According to RPBE+D3, GaBNP [No. 187] has a calculated largest Eg near the Fermi energy of 0.320 eV and a calculated ε(lowest unoccupied) − ε(highest occupied) of 0.320 eV.

According to HSE06@PBE, CdInAlO4 [R3m] has a calculated largest Eg near the Fermi energy of 2.390 eV and a calculated ε(lowest unoccupied) − ε(highest occupied) of 2.390 eV.

At the HSE06 hybrid DFT level, Mg2BiVO6 [Pnma] shows a calculated largest Eg near the Fermi energy of 4.531 eV and a calculated ε(lowest unoccupied) − ε(highest occupied) of 4.531 eV.

At the HSE06 hybrid DFT level, ordered GaSe₀.₅S₀.₅ [No. 160] shows a calculated largest Eg near the Fermi energy of 1.927 eV and a calculated ε(lowest unoccupied) − ε(highest occupied) of 1.927 eV.

At the DFT (PBE) level, a substitutional mercury impurity at the gallium site in ordered Ga₀.₅Al₀.₅N [No. 26] (1-in-8 replacement) shows a calculated largest Eg near the Fermi energy of 2.260 eV and a calculated ε(lowest unoccupied) − ε(highest occupied) of 0.000 eV.

At the DFT (PBEsol) level, Fe substituting for Al in InAlN2 [P3m1] (under +1.6% of biaxial strain in the (0001) plane (on the ordered crystal's own axes), 1 in 9) shows a calculated largest Eg near the Fermi energy of 0.690 eV and a calculated ε(lowest unoccupied) − ε(highest occupied) of 0.690 eV. Experiment gives Al0.5In0.5N (alloy, wurtzite, P63mc) an optical gap of 2.56 eV (film, sputtered on sapphire, degenerate n-type 10^20-10^21 cm-3, Burstein-Moss shifted).

According to r2SCAN meta-GGA, Ge substituting for As (site 1 of 3) in In2Al3As5 [Imm2] (20% Ge) has a calculated largest Eg near the Fermi energy of 0.297 eV and a calculated ε(lowest unoccupied) − ε(highest occupied) of 0.000 eV.

According to HSE06@PBE, neutral antisite tellurium on the selenium sublattice (site 1 of 2) in GaIn₃Te₂Se₂ [No. 156] (32-atom host supercell) has a calculated largest Eg near the Fermi energy of 0.703 eV and a calculated ε(lowest unoccupied) − ε(highest occupied) of 0.703 eV.

According to r2SCAN meta-GGA, a neutral O vacancy (site 1 of 4) in YScSi2O7 [C2] (33-atom cell) has a calculated largest Eg near the Fermi energy of 3.154 eV and a calculated ε(lowest unoccupied) − ε(highest occupied) of 3.154 eV.

According to rVV10, neutral antisite germanium on the antimony sublattice in hexagonal GST-225 [No. 164] (36-atom host supercell) has a calculated largest Eg near the Fermi energy of 0.369 eV and a calculated ε(lowest unoccupied) − ε(highest occupied) of 0.000 eV. Measurements on undoped Ge2Sb2Te5 (hexagonal, P-3m1) find an optical gap of 0.5 eV.

According to DFT (PBE), ordered In₀.₂₅Al₀.₇₅N [No. 156] has a calculated largest Eg near the Fermi energy of 1.137 eV and a calculated ε(lowest unoccupied) − ε(highest occupied) of 1.137 eV.

At the DFT (PBE) level, a neutral Cd vacancy in CdZrN2 [R-3m] (28-atom cell) (remark: doubtful: the moment doesn't fit the electron count, so bands are partly filled on this k-mesh) shows a calculated largest Eg near the Fermi energy of 1.823 eV and a calculated ε(lowest unoccupied) − ε(highest occupied) of 0.000 eV.

According to HSEsol, a neutral arsenic monovacancy (next to 3 Al and 1 Ga) in gallium aluminum arsenide GaAl₂As₃ [No. 156] (24-atom host supercell) (remark: doubtful) has a calculated largest Eg near the Fermi energy of 0.646 eV, a net spin magnetisation per cell of 0.500 μB and a maximum atom-resolved spin moment of 0.037 μB.

At the DFT (PBEsol) level, a neutral selenium monovacancy in Mg₄S₂SeTe [No. 65] (32-atom host supercell) shows a calculated largest Eg near the Fermi energy of 0.663 eV and a calculated ε(lowest unoccupied) − ε(highest occupied) of 0.663 eV.

According to HSE06 hybrid DFT, P substituting for Se in Li3LaCSe [Cm] (1 in 4) has a calculated largest Eg near the Fermi energy of 1.921 eV and a calculated ε(lowest unoccupied) − ε(highest occupied) of 0.000 eV.

According to HSE06 hybrid DFT, a neutral sulfur monovacancy (3-fold site) in MgLa₄OS₆ [No. 186] (24-atom host supercell) has a calculated largest Eg near the Fermi energy of 2.199 eV and a calculated ε(lowest unoccupied) − ε(highest occupied) of 0.843 eV.

At the DFT (PBEsol) level, a 2D sheet of P (elemental phosphorus) shows a calculated largest Eg near the Fermi energy of 1.896 eV and a calculated ε(lowest unoccupied) − ε(highest occupied) of 1.896 eV.

At the HSE06@PBE level, InGaS2 [P-6m2] shows a calculated largest Eg near the Fermi energy of 1.757 eV and a calculated ε(lowest unoccupied) − ε(highest occupied) of 1.757 eV.

At the DFT (PBEsol) level, a neutral Zn-on-Te antisite (site 4 of 4) in Cd2Zn3SeTe4 [Cm] (30-atom cell) shows a calculated largest Eg near the Fermi energy of 0.224 eV and a calculated ε(lowest unoccupied) − ε(highest occupied) of 0.000 eV.

According to HSEsol, a neutral oxygen monovacancy (3-fold site) in hafnium zirconium titanium oxide HfZr₂TiO₈ [No. 82] (24-atom host supercell) has a calculated largest Eg near the Fermi energy of 2.984 eV and a calculated ε(lowest unoccupied) − ε(highest occupied) of 1.346 eV.

According to HSE06 hybrid DFT, N substituting for C in a sheet of C (under +1.5% of biaxial strain in its plane, 12.5% N) (remark: doubtful) has a calculated largest Eg near the Fermi energy of 0.508 eV.

According to PBE0@PBE, neutral antisite gallium on the indium sublattice (site 3 of 3) in indium gallium aluminum phosphide In₃Ga₂AlP₆ [No. 156] (36-atom host supercell) has a calculated largest Eg near the Fermi energy of 2.143 eV and a calculated ε(lowest unoccupied) − ε(highest occupied) of 2.143 eV.

According to DFT (PBEsol), Zn₂Cd₅SSe₆ [No. 160] has a calculated largest Eg near the Fermi energy of 0.558 eV and a calculated ε(lowest unoccupied) − ε(highest occupied) of 0.558 eV.

According to PBE+D3(BJ), SnSiO4 [Cmmm] (under +0.8% of biaxial strain in the (001) plane ({001} on the underlying tetragonal axes)) has a calculated largest Eg near the Fermi energy of 2.040 eV and a calculated ε(lowest unoccupied) − ε(highest occupied) of 2.040 eV.

According to DFT (PBE), the neutral silicon self-interstitial in Zr₂GeSiO₈ [No. 82] (24-atom host supercell) has a calculated largest Eg near the Fermi energy of 1.239 eV and a calculated ε(lowest unoccupied) − ε(highest occupied) of 1.239 eV.

At the LAK level, neutral antisite silicon on the germanium sublattice in ordered Sn₀.₅Ge₀.₂₅Si₀.₂₅ [No. 115] (32-atom host supercell) shows a calculated largest Eg near the Fermi energy of 0.605 eV and a calculated ε(lowest unoccupied) − ε(highest occupied) of 0.605 eV.

According to DFT (PBEsol), a neutral scandium monovacancy in scandium magnesium oxide Sc₂MgO₄ [No. 227] (28-atom host supercell) has a calculated largest Eg near the Fermi energy of 3.567 eV and a calculated ε(lowest unoccupied) − ε(highest occupied) of 0.000 eV.

According to r²SCAN+rVV10, a neutral O interstitial in Al2O3 [R-3] (40-atom cell) has a calculated largest Eg near the Fermi energy of 5.681 eV and a calculated ε(lowest unoccupied) − ε(highest occupied) of 5.681 eV. As measured, undoped Al2O3 (phase not stated) has a band gap of 9.2 eV.

At the r²SCANh level, a neutral O vacancy in O3-NaCoO2 [R-3m] (28-atom cell) shows a calculated largest Eg near the Fermi energy of 2.382 eV and a calculated ε(lowest unoccupied) − ε(highest occupied) of 2.382 eV.

According to HSE06 hybrid DFT, a neutral potassium monovacancy in K₂As₂SnS₆ [No. 147] (33-atom host supercell) has a calculated largest Eg near the Fermi energy of 1.589 eV, a calculated ε(lowest unoccupied) − ε(highest occupied) of 0.000 eV, a net spin magnetisation per cell of 1 μB and a maximum atom-resolved spin moment of 0.046 μB. When undoped K2As2SnS6 (P-3) is measured, the band gap is 1.89 eV (powder, diffuse reflectance).

At the mBJ level, Al₂NP [No. 160] shows a calculated largest Eg near the Fermi energy of 0.370 eV and a calculated ε(lowest unoccupied) − ε(highest occupied) of 0.370 eV.

According to HSE06 hybrid DFT, a substitutional germanium impurity at the gallium site (site 3 of 4) in ordered GaSe₀.₇₅S₀.₂₅ [No. 156] (1-in-16 doping, with -2.4% equibiaxial strain parallel to (0001)) has a calculated largest Eg near the Fermi energy of 1.032 eV and a calculated ε(lowest unoccupied) − ε(highest occupied) of 0.000 eV.